First-principles data

hybrid DFT (HSE06) predicts that Ti$_{2}$GaC MAX phase (P6$_{3}$/mmc) has a calculated VBM–CBM gap of 0.0 eV.

DFT (r2SCAN) gives NiB (Cmcm) a calculated VBM–CBM gap of 0.0 eV. In experiments on it, the band gap is 0 eV (metallic, no gap).

DD-RSH-CAM gives Ge1 Na4 O6 Si1 (Cm) (superlattice with 2/2 periodicity) (remark: doubtful: differences from other cells or methods may come from unequal k-meshes, smearings or other settings) a calculated VBM–CBM gap of 8.0 eV.

DFT (r2SCAN) gives Ca1 Cs1 Mg1 Rb1 Sb2 (Pmm2) (superlattice with 1/1 periodicity) a calculated VBM–CBM gap of 1.6 eV.

hybrid DFT (HSE06) predicts that ZrNiAuSi2 (I-4m2) has a calculated VBM–CBM gap of 0.0 eV.

SCAN+rVV10 predicts that MnOF2 (P4/mmm) has a calculated VBM–CBM gap of 0.0 eV.

hybrid DFT (HSE06) gives PbS2 (I4/mcm) a calculated VBM–CBM gap of 0.5 eV.

vdW-DF2 predicts that Ba2 Mg1 S2 Se2 Sr1 (Pm) (superlattice with 1/1 periodicity) has a calculated VBM–CBM gap of 2.1 eV.

hybrid DFT (HSE06) gives ordered In$_{0.5}$Ga$_{0.5}$P (P3m1) (superlattice with 3/3 periodicity) a calculated VBM–CBM gap of 1.4 eV. Measurements on In0.5Ga0.5P (alloy, F-43m) find a band gap of 1.92 eV (298 K, totally disordered alloy, near 1:1 Ga:In).

rVV10 gives a nanosheet of H1 Se2 V1 (2L, parallel, top-layer Se over bottom-layer V) a calculated VBM–CBM gap of 1.0 eV.

DD-r2SCANH gives Ir2TeSeF2 (P3m1) (2 + 2 superlattice) a calculated VBM–CBM gap of 1.7 eV.

GW (G0W0@r2SCAN) gives Au1 C2 Rb1 (P4$_{2}$/mmc) a calculated VBM–CBM gap of 3.7 eV.

AM05 predicts that Al1 Re2 V2 W1 (Imm2) (superlattice with 1/1 periodicity) has a calculated VBM–CBM gap of 0.0 eV.

LAK gives B1 C1 Ge1 P1 Ti4 (P-6m2) (superlattice with 2/2 periodicity) a calculated VBM–CBM gap of 0.0 eV.

hybrid DFT (HSE06) gives Cd3 Tl3 Zr1 (R3m) (superlattice with 2/2 periodicity) a calculated VBM–CBM gap of 0.0 eV.

HSEsol predicts that NiO (P42/mmc) has a calculated VBM–CBM gap of 2.2 eV. Measurements on NiO (rocksalt (cubic), Fm-3m) find a band gap of 4.3 eV.

hybrid DFT (HSE06) gives Ta2 W1 (P4/mmm) a calculated VBM–CBM gap of 0.0 eV.

DFT-PBEsol gives chalcopyrite MgSiAs$_{2}$ (I-42d) a calculated VBM–CBM gap of 1.1 eV. As measured, MgSiAs2 (I-42d) has a band gap of 1.83 eV.

hybrid DFT (HSE06) gives ordered Zn$_{0.5}$Cd$_{0.5}$As$_{2}$ (P222$_{1}$) (superlattice with 2/2 periodicity) a calculated VBM–CBM gap of 1.0 eV.

HSE06+D3(BJ) gives 3R-NbS2 (R3m) a calculated VBM–CBM gap of 0.0 eV. Experimentally, NbS2 (P63/mmc) has a band gap of 0 eV (a metal, no gap).

hybrid DFT (HSE06) gives Cu4TiGeS6 (Cm) a calculated VBM–CBM gap of 1.1 eV.

DFT (r2SCAN) gives PtTe (P63/mmc) a calculated VBM–CBM gap of 0.0 eV. Measurements on PtTe (R-3m) find a band gap of 0 eV (a metal, no gap).

hybrid DFT (HSE06) gives Cd1 Hg1 Se2 Sn2 (Pccm) (superlattice with 1/1 periodicity) a calculated VBM–CBM gap of 0.0 eV.

hybrid DFT (HSE06) gives PtCoO2 (R-3m) a calculated VBM–CBM gap of 0.0 eV. As measured, it has a band gap of 0 eV (delafossite 3R, metallic, no gap).

hybrid DFT (HSE06) predicts that Ge1 Li4 Si1 Te6 (Pmm2) (superlattice with 2/2 periodicity) has a calculated VBM–CBM gap of 0.7 eV.

hybrid DFT (HSE06) gives Ag1 In4 Ni1 (P4/nbm) (superlattice with 1/1 periodicity) a calculated VBM–CBM gap of 0.0 eV.

MVS predicts that a nanosheet of Ga1 Se1 (parallel-stacked bilayer, Se on top of Se) has a calculated VBM–CBM gap of 2.8 eV.

hybrid DFT (HSE06) gives a nanosheet of At2 Pb1 a calculated VBM–CBM gap of 2.7 eV.

hybrid DFT (HSE06) gives Ca1 S1 Se1 Y1 (P4mm) (superlattice with 4/4 periodicity) a calculated VBM–CBM gap of 0.0 eV.

DFT (r2SCAN) gives S1 Te1 U1 (P4/nmm) a calculated VBM–CBM gap of 0.0 eV.

HISS+SOC predicts that Ag1 Au1 Ba4 F2 O4 (C2/m) has a calculated VBM–CBM gap of 4.0 eV.

DFT (LDA) predicts that Cu3 Mn1 Ni2 Pd2 (P4mm) (superlattice with 1/1 periodicity) has a calculated VBM–CBM gap of 0.0 eV.